At the PBE+D3 level, a freestanding sheet of In2S3 (bilayer, one layer rotated by 180°, S directly above S) shows an ionization energy of 6.82 eV. At the PBE level, Ge2NiPd in P2_1/m, No. 11 (1/1 superlattice) shows a mean distance from Ni to its 10 nearest neighbours of 2.645 Å and a mean distance from Pd to its 10 nearest neighbours of 2.724 Å. According to PET-OMat-S (machine-learned potential), Zn6SSe5 in Cm has a volume of 23.0 Å³/atom. According to PBE, InAlGaN3 in Pmm2 (2 + 2 superlattice) has a volume of 12.6 Å³/atom. At the LDA level, MoS4Ta in Cm, No. 8 (remark: doubtful: it includes the strain energy of another functional's geometry) shows a formation energy of -1.25 eV/atom. According to r²SCAN, CMoNTi2W in Pmm2, No. 25 (2/2 superlattice) has a density of states within about 0.4 eV of the Fermi level of 0.670 states/eV per atom. At the PET-MAD-S 1.6 (machine-learned potential) level, Cs2Cd2Br3Cl3 in R-3m (1 + 1 superlattice) shows a formation energy of -1.69 eV/atom. According to PBE, GeNi2Pt2Si3 in Pm, No. 6 (1/1 superlattice) has a volume of 14.2 Å³/atom. At the SevenNet-0+D3(BJ) (machine-learned potential) level, a freestanding sheet of S2Sn (parallel-stacked bilayer with S directly above non-interfacial S) shows a binding energy of the two layers of 0.260 J/m². According to PBEsol, rhombohedral BiAlO3 in R3c has a calculated band gap of 2.79 eV. At the r²SCAN level, low-cristobalite AlPO4 in C2221 shows a mean electron effective mass of 0.54 m_e. At the LDA level, Pt shows a volume of 14.8 Å³/atom. As measured, it has a volume of 15.09 Å³/atom (diffraction).